DFT results

Within r2SCAN+rVV10, As$_{2}$Te (P$\bar{3}$m1, no. 164) is found to have an energy of formation of 0.1 eV per atom. Within r2SCAN meta-GGA, lithium neodymium sulfide (LiNdS$_{2}$) (Pm, no. 6) (remark: 4f levels left out) is found to have a calculated band gap of 0.5 eV. Within r2SCAN0, Li2MgF4 (P4122) is found to have a volume of 10 Å³ per atom. Within r2SCAN+rVV10, rubidium mercury fluoride (Rb$_{3}$HgF$_{5}$) (C2/c, no. 15) is found to have an energy above competing phases of 52 meV/atom. Li2TiO3 (C2/c) was studied in r2SCAN meta-GGA, where its shear modulus equals 98.2 GPa. Within r2SCAN meta-GGA, scandium ruthenium germanide (ScRuGe) (P$\bar{6}$2m, no. 189) is found to have a bulk modulus of 160 GPa. Within r2SCAN meta-GGA, the Sr-Cd compound SrCd$_{2}$ (Fd$\bar{3}$m, no. 227) is found to have a net moment of 0.0 μB per atom. Within r2SCAN meta-GGA, La2Be2TiO7 (P21) is found to have an electronic permittivity by r2SCAN of 3.89. PrMgSb2Te6 (R3) was studied in r2SCAN+rVV10, where its volume equals 35 Å³ per atom. Tl2O3 (C2/m) was studied in r2SCAN meta-GGA, where its volume equals 15 Å³ per atom. Experiment gives Tl2O3 (Ia-3) a volume of 14.61 Å³/atom (diffraction). thallium gold selenide (Tl$_{2}$Au$_{4}$Se$_{3}$) (Pmmn, no. 59) was studied in DFT (PBE), where its net moment equals 0.0 μB per atom. Within HSE06 hybrid DFT, lithium strontium cadmium nitride (Li$_{2}$SrCdN$_{2}$) (R$\bar{3}$m, no. 166) is found to have a calculated least direct gap of 1.81 eV.